Computed values

Crystal  Symmetry  System  Theory  V/N [A^3/atom]  expt.
Ga4InAs5  #160  at p = 2 GPa  PET-OMat-S (machine-learned potential)  24  -
BaCd2CSe  P3m1  +2% biaxial strain in the (0001) plane  PBEsol  24  -
NbSiC2  #156  -  LAK  12  -
NiCoSi4  #166  at p = 2.5 GPa  MACE-MPA-0 (machine-learned potential)  13  -
infinite-layer SrFeO2  P4/mmm  spins alternating (100) planes  PBE  14  SrFeO2 (P4/mmm): volume = 13.84 Å³/atom (diffraction)
HgCdTe2  #156  under uniaxial strain of -0.5% in the [11-20] direction  PET-OMAD-S (machine-learned potential)  34  -
Sr2CuO3  Immm  -  PBE  15  volume = 14.54 Å³/atom (diffraction)
Zr3N4  Fd-3m  -  SevenNet-l3i5+D3(BJ) (machine-learned potential)  14  Zr3N4 (I-43d): volume = 10.94 Å³/atom (diffraction)
BaSe3  #113  -  PET-OMAD-S (machine-learned potential)  27  volume = 28.15 Å³/atom (diffraction)
Ru2Ta  #227  -  PET-OMAD-S (machine-learned potential)  15  -
GeSi3  #160  +2% (0001) biaxial strain  GFN1-xTB (tight binding)  23  -
YSc4AlN6  P4mm  +1% biaxial strain in the (001) plane  MACE-MPA-0 (machine-learned potential)  12  -
Al2Zn  #164  -3% (0001) biaxial strain  PET-OMAD-S (machine-learned potential)  15  -
GaIn3  #65  at p = 4 GPa  PBE  23  -
In2WO6  P42/mnm  -2% biaxial strain in the (001) plane  PBE  12  -
TaHfC2  #10  -  SevenNet-0 (machine-learned potential)  12  -